DFT results

Calculations on trigonal Sr₅Ta₄O₁₅ (strontium tantalum oxide) [P3̄m1] with HSE06 (remark: without LO-TO splitting) yield a highest phonon wavenumber at q = 0 (without LO–TO splitting) of 912 cm⁻¹.
Calculations on orthorhombic MnTaNbO₆ (manganese tantalum niobium oxide) [P2₁2₁2] with r2SCAN+U (remark: without LO-TO splitting) yield a highest phonon wavenumber at q = 0 (without LO–TO splitting) of 869 cm⁻¹.
With r2SCANh, we obtain for trigonal BaPbTi₂O₆ (barium lead titanium oxide) [P3m1] (remark: without LO-TO splitting) a highest phonon wavenumber at q = 0 (without LO–TO splitting) of 835 cm⁻¹.
With r²SCAN, we obtain for orthorhombic ScAl₁₄N₁₅ (scandium aluminum nitride) [Cmc2₁] (remark: without LO-TO splitting) a highest phonon wavenumber at q = 0 (without LO–TO splitting) of 907 cm⁻¹.
With HSE06, we obtain for monoclinic Cs₂Al₂GeTeO₉ [P2₁/m] (remark: without LO-TO splitting) a highest phonon wavenumber at q = 0 (without LO–TO splitting) of 961 cm⁻¹.
With r2SCANh, we obtain for monoclinic CdGaAlSiAs₄ [Pc] (remark: without LO-TO splitting) a highest phonon wavenumber at q = 0 (without LO–TO splitting) of 407 cm⁻¹.
With r2SCAN+U, we obtain for tetragonal Sr₂MnO₄ (strontium manganese oxide) [I4/mmm] (remark: without LO-TO splitting) a highest phonon wavenumber at q = 0 (without LO–TO splitting) of 531 cm⁻¹.
With GGA-PBEsol, we obtain for LiGaTiSiO6 [Cm] (remark: without LO-TO splitting) a highest phonon wavenumber at q = 0 (without LO–TO splitting) of 827 cm⁻¹.
Calculations on BeAl3As3Te [Pmn21] with HSEsol (remark: without LO-TO splitting) yield a highest phonon wavenumber at q = 0 (without LO–TO splitting) of 523 cm⁻¹.
Calculations on orthorhombic NiWO(PO₄)₂ [Pnma] with r2SCAN+U (remark: without LO-TO splitting) yield a highest phonon wavenumber at q = 0 (without LO–TO splitting) of 1212 cm⁻¹.
Calculations on trigonal LiCr(TeO₃)₂ [P3] with r2SCAN+U (remark: without LO-TO splitting) yield a highest phonon wavenumber at q = 0 (without LO–TO splitting) of 847 cm⁻¹.
With r2SCAN+rVV10, we obtain for rhombohedral Bi₂CdTe₄ (bismuth cadmium telluride) [R3̄m] (remark: without LO-TO splitting) a highest phonon wavenumber at q = 0 (without LO–TO splitting) of 146 cm⁻¹.
With HSE06, we obtain for trigonal YTiOsO₆ (yttrium titanium osmium oxide) [P312] (remark: without LO-TO splitting) a highest phonon wavenumber at q = 0 (without LO–TO splitting) of 745 cm⁻¹.
Calculations on trigonal B₂P₂O₇F₂ [P3̄] with r²SCAN (remark: without LO-TO splitting) yield a highest phonon wavenumber at q = 0 (without LO–TO splitting) of 1332 cm⁻¹.
Calculations on rhombohedral Rb₄Hf₄Ge₃O₁₆ [R3m] with r2SCANh (remark: without LO-TO splitting) yield a highest phonon wavenumber at q = 0 (without LO–TO splitting) of 870 cm⁻¹.
Calculations on rhombohedral TeSe₂ [R3̄m] with HSE06+D3 (remark: without LO-TO splitting) yield a highest phonon wavenumber at q = 0 (without LO–TO splitting) of 240 cm⁻¹.
With r2SCAN+U, we obtain for CuBe4O5 [C2] (remark: without LO-TO splitting) a highest phonon wavenumber at q = 0 (without LO–TO splitting) of 837 cm⁻¹.
Calculations on monoclinic GeSi₂O₆ [C2/c] with r²SCAN (remark: without LO-TO splitting) yield a highest phonon wavenumber at q = 0 (without LO–TO splitting) of 1129 cm⁻¹.
With HSEsol, we obtain for HgAl2Te4 [I-4] (remark: without LO-TO splitting) a highest phonon wavenumber at q = 0 (without LO–TO splitting) of 338 cm⁻¹.
With r2SCAN+U, we obtain for orthorhombic MnTiO₄ (manganese titanium oxide) [Cmmm] (remark: without LO-TO splitting) a highest phonon wavenumber at q = 0 (without LO–TO splitting) of 801 cm⁻¹.
Calculations on LuZn2Hf2F15 [R3c] with PBE0 (remark: without LO-TO splitting) yield a highest phonon wavenumber at q = 0 (without LO–TO splitting) of 658 cm⁻¹.
Calculations on triclinic BaAcScZrO₆ [P1] with r²SCAN (remark: without LO-TO splitting) yield a highest phonon wavenumber at q = 0 (without LO–TO splitting) of 739 cm⁻¹.
Calculations on cubic MgCl₂ (magnesium chloride) [Fd3̄m] with PBE0 (remark: without LO-TO splitting) yield a highest phonon wavenumber at q = 0 (without LO–TO splitting) of 355 cm⁻¹.
With HSE06+D3, we obtain for rhombohedral PTeI [R3m] (remark: without LO-TO splitting) a highest phonon wavenumber at q = 0 (without LO–TO splitting) of 340 cm⁻¹.
With HSE06, we obtain for rhombohedral BiGaO₃ (bismuth gallium oxide) [R3c] (remark: without LO-TO splitting) a highest phonon wavenumber at q = 0 (without LO–TO splitting) of 702 cm⁻¹.
With r2SCAN+U, we obtain for monoclinic TiV₂O₆ (titanium vanadium oxide) [P2₁] (remark: without LO-TO splitting) a highest phonon wavenumber at q = 0 (without LO–TO splitting) of 818 cm⁻¹.
With r²SCAN, we obtain for GaMo4Se4S4 [F-43m] (remark: without LO-TO splitting) a highest phonon wavenumber at q = 0 (without LO–TO splitting) of 455 cm⁻¹.
With HSEsol, we obtain for zinc-blende Ge₀.₅Si₀.₅ (remark: without LO-TO splitting) a highest phonon wavenumber at q = 0 (without LO–TO splitting) of 428 cm⁻¹. As measured, Ge0.5Si0.5 (diamond-type random alloy, Fd-3m) has a highest zone-centre phonon of 490 cm⁻¹ (film, 300 K, Raman scattering).
Calculations on Si28B4C31 [P-43m] with r²SCAN (remark: without LO-TO splitting) yield a highest phonon wavenumber at q = 0 (without LO–TO splitting) of 1009 cm⁻¹.
Calculations on MgTeS3 [P63] with r2SCAN+rVV10 (remark: without LO-TO splitting) yield a highest phonon wavenumber at q = 0 (without LO–TO splitting) of 366 cm⁻¹.
Calculations on orthorhombic BaTaO₂N [Pmc2₁] with r2SCANh (remark: without LO-TO splitting) yield a highest phonon wavenumber at q = 0 (without LO–TO splitting) of 969 cm⁻¹.
Calculations on monoclinic Li₂ThWN₄ (lithium thorium tungsten nitride) [Pc] with r²SCAN (remark: without LO-TO splitting) yield a highest phonon wavenumber at q = 0 (without LO–TO splitting) of 888 cm⁻¹.